Computed values

r²SCANh run on silver indium selenide (space group Fdd2) finished: computed band gap = 1.0 eV [observed: AgInSe2 (chalcopyrite, I-42d): band gap 1.22 eV (13 K, optical absorption)]
r2SCAN run on VNiGe (space group P21/m), (010) surface, 12.1 Å film finished: computed band gap = 0.0 eV
LDA run on HfTiIrAl8 (space group I4/mmm) finished: computed band gap = 0.0 eV
r2SCAN run on Mn2Zr2CGe2 (space group I4/mmm) finished: computed band gap = 0.0 eV
HSE06 run on CuPdBiSe3 (space group P212121), (010)-oriented surface, 7.9 Å thick film finished: computed band gap = 0.9 eV
GW (G0W0 from r²SCAN) run on ilmenite-type magnesium metagermanate finished: computed band gap = 6.9 eV [observed: MgGeO3 (Pbca): optical gap 5.68 eV (polycrystal, 295 K, diffuse reflectance)]
HISS run on TlPS3 (space group Immm), (110)-oriented surface, 5.1 Å thick film finished: computed band gap = 3.5 eV
r2SCAN run on ordered Mg0.25Cd0.75Te (space group Cm) finished: computed band gap = 1.6 eV
HSE12s run on SrGeTeO6 (space group P312), (11-20)-oriented surface, 10.2 Å thick film finished: computed band gap = 4.0 eV
HSE06 run on Sc4BBr3Cl2 (space group C2/m), (010)-oriented surface, 3.6 Å thick film finished: computed band gap = 0.8 eV
HSE06+D3 run on PoHgSe2 (space group C2/m), ultrathin sheet, 1 layer thick finished: computed band gap = 2.2 eV
HSE06 run on HfTi2N2 (space group Immm) finished: computed band gap = 0.0 eV
rev-vdW-DF2 run on BiInSb2Te6 (space group Pm), ultrathin sheet, thickness of 2 layers (remark: doubtful: the gap is so narrow that the bands may be crossed or inverted) finished: computed band gap = 0.1 eV
PBEsol run on Rh2PdSi2 (space group P4/mbm) finished: computed band gap = 0.0 eV
HSE06 run on In2Te (space group C2/m) finished: computed band gap = 0.0 eV
r²SCAN+D3(BJ) run on InGeTe (space group R-3m) finished: computed band gap = 0.0 eV
r2SCAN run on Fe3Ru5Co2Ni4 (space group Amm2) finished: computed band gap = 0.0 eV
LDA run on sodium monophosphide, (001)-oriented film, ca. 10 Å thick, outermost sodium exchanged for cesium finished: computed band gap = 0.6 eV
v2-sregTM run on BaYPt2P2 (space group P-3m1), (11-20)-oriented surface, 4.1 Å thick film finished: computed band gap = 0.0 eV
r²SCAN+rVV10 run on ZrCuGa (space group F-43m), (110) surface, 8.4 Å film finished: computed band gap = 0.0 eV
HSE06 run on ScZrP2 (space group P4/mmm), (110) surface, 5.2 Å film finished: computed band gap = 0.0 eV
evGW0@r²SCAN run on MgAl2S4 (space group I-42m) finished: computed band gap = 5.1 eV [observed: MgAl2S4 (Pnma): band gap 4.33 eV (single crystal, 13 K, optical absorption)]
HSE06 run on TiTa6Nb2 (space group P-3m1) finished: computed band gap = 0.0 eV
BEEF-vdW run on Ti2RuCoSi2 (space group Pmn21), (100)-oriented surface, 5.7 Å thick film finished: computed band gap = 0.0 eV